compound  space group  measured  method  mean atomic volume [Å^3/atom]
filled skutterudite LaFe4Sb12  -  -  BEEF-vdW  23.3
orthorhombic CsPbBr3  Pnma  volume = 39.83 Å³/atom (diffraction)  BEEF-vdW  43.2
O3-LiCoO2  -  volume = 8.04 Å³/atom (298 K, diffraction)  LDA  7.6
β-Ga2O3  C2/m  volume = 10.44 Å³/atom (273 K, diffraction)  revPBE+D3  10.8
KAg2PS4  I-42m  volume = 22.56 Å³/atom (diffraction)  rev-vdW-DF2  22.4
α-Cs3Sb2Cl9  P321  volume = 33.68 Å³/atom (diffraction)  MS2  34.2
SrCd2Sb2  P-3m1  volume = 30.04 Å³/atom (diffraction)  r2SCAN+D4  30.4
cubic Laves phase HoRh2  -  volume = 17.06 Å³/atom (diffraction)  PBEsol  17.0
UB4  P4/mbm  volume = 9.97 Å³/atom (diffraction)  PBE0  10.1
chalcopyrite MnGeAs2  -  -  PBEsol  22.4
α-Na3PS4  -  volume = 21.44 Å³/atom (300 K, diffraction)  optB88-vdW  21.2
CaCuP2O7  P2_1/c  volume = 11.77 Å³/atom (diffraction)  PBE  12.3
BaTi4O9  Pmmn  -  B3LYP  12.7
NaH  Fm-3m  volume = 14.53 Å³/atom (diffraction)  r²SCAN  13.9
MgTe2O5  Pbcn  volume = 14.44 Å³/atom (295 K, diffraction)  r2SCAN+D3  14.3
BaCuSeF  P4/nmm  -  revPBE  21.6